Within r2SCAN+U, orthorhombic TlAcFe$_{2}$O$_{6}$ (#44) is found to have a density-of-states mass of conduction electrons of 0.37 m_0, a CB effective density of states at 300 K of 5.7e+18 per cm³, an energy difference from the first conduction band to the next with the same spin of 1.80 eV, a hole effective mass of 1.1 m_0, a valence band DOS mass of 2.0 m_0 and a 300 K effective density of valence-band states N$_{V}$ of 6.9e+19 per cm³.

Within DFT (r2SCAN), monoclinic SrSc$_{2}$F$_{8}$ (#12) is found to have an abs(C$_{Q}$) for Sc of 9.17 MHz and a highest pure quadrupole resonance frequency of scandium of 1.96 MHz.

tetragonal thorium tetraboride (#127) was studied in DFT (r2SCAN), where its shortest B–B distance equals 1.66 Å and its Th–B nearest-neighbor distance equals 2.78 Å.

Within DFT (r2SCAN), trigonal PbBiOsO$_{6}$ (#163) is found to have an Os–O nearest-neighbor distance of 1.90 Å, a Bi–O nearest-neighbor distance of 2.27 Å and a Pb–O nearest-neighbor distance of 2.51 Å.

Within DFT (r2SCAN), triclinic Pt$_{6}$Cu$_{5}$ (#2) is found to have a ρ × λ (worst axis) of 14.7 ×10⁻¹⁶ Ω m².

monoclinic Ca$_{2}$YNbO$_{6}$ (#12) was studied in DFT (r2SCAN), where its Nb–O nearest-neighbor distance equals 1.99 Å, its Y–O nearest-neighbor distance equals 2.22 Å and its Ca–O nearest-neighbor distance equals 2.32 Å.

tetragonal SmYO$_{2}$Br$_{2}$ (#99) was studied in r2SCAN+rVV10 shifted to the HSE06 gap (remark: 4f levels left out), where its energy at which direct absorption first reaches 1 per micrometre equals 6.10 eV, its calculated absorption threshold measured from the band-gap energy equals 0.54 eV, its energy at which direct absorption first reaches 10 per micrometre equals 6.35 eV, its direct absorption coefficient at 589 nm equals 0.00 per μm and its ideal solar conversion efficiency of a 0.5 micron thick PV cell without phonon-assisted absorption equals 0.0 %.

Within DFT (r2SCAN), orthorhombic PZT 40/60 (#25) is found to have a splitting of the top two valence bands of 0.16 eV.

C12H20O5 (C2) was studied in r2SCAN+rVV10, where its E$_{hull}$ equals 158 meV atom⁻¹, its atomization energy per atom equals 4.51 eV per atom and its crystal density equals 1.38 g/cm^3.

Within DFT (r2SCAN), tetragonal BaPd$_{4}$SbAs$_{2}$ (#123) is found to have a bulk modulus B$_{0}$ of 92 GPa.

Within hybrid DFT (HSE06), BaTeO3 (P21/c) is found to have a calculated smallest direct band-gap energy E$_{g}$,dir of 5.08 eV, a calculated band gap including spin-orbit coupling of 5.06 eV and a calculated lowest direct bandgap including spin-orbit interaction of 5.06 eV. When it is measured, the smallest direct gap is 4.3 eV (powder, diffuse reflectance) and the band gap is 4.2 eV (powder, diffuse reflectance).

Ti5V(PO4)6 (P1) was studied in r2SCAN+U, where its O 2p electron count per atom (filled states) equals 5.0 and its oxygen 2p band centre (filled states only, valence band top at zero) equals -5.62 eV.